DFT results

Br in No. 221 by r2SCAN+D3 -> volume per atom 28.6 A^3/atom [expt.: Br (Cmce): volume = 33.99 Å³/atom (250 K, diffraction)]
Au3Na in No. 166 by r2SCAN meta-GGA -> magnetic moment per atom 0.00 μB per atom
PdNa2Se2 in No. 36 by r2SCAN meta-GGA -> magnetic moment per atom 0.00 μB per atom
AlKH4 in No. 88 by r2SCAN meta-GGA -> density 1.29 g cm⁻³, atomization energy per atom 2.57 eV per atom [expt.: AlKH4 (phase not stated): density = 1.28 g/cm³ (experimental density, tetragonal)]
MnVSi4 in No. 123, without spin polarization by r2SCAN meta-GGA -> compression modulus 201 GPa
SnCuTm in No. 216 by DFT (PBE) -> formation enthalpy -0.59 eV per atom
Cr3PtN in P-4m2 by r2SCAN+rVV10 (remark: the magnetic order is undecided) -> magnetic moment per atom 0.00 μB per atom
TiU3Sb5 in No. 193 by DFT (PBE) -> maximum on-site magnetic moment 2.29 Bohr magnetons, μ_0M 0.41 T, absolute spin polarisation at the Fermi level 90 %, energetic preference for ferromagnetism over the lowest-lying alternative ordering 31 meV per magnetic atom
MnBe2 in P63/mmc by r2SCAN meta-GGA -> formation enthalpy -0.23 eV per atom
Na3Tm5Ag2Te10 in C2/m by the Hubbard-I limit (on PBEsol, with multiplets scaled to measurement) -> valence state of the f-block ion (Hubbard-I limit) 3, energy cost of promoting an electron from the occupied bands into the f states within Hubbard-I 2.1 eV
MgBaSe2 in No. 166 by r2SCAN meta-GGA -> formation enthalpy -1.81 eV per atom
Al7Ga2Pt6 in No. 148 by DFT-LDA -> density 10.64 g cm⁻³, DOS at E_F 0.17 per eV per atom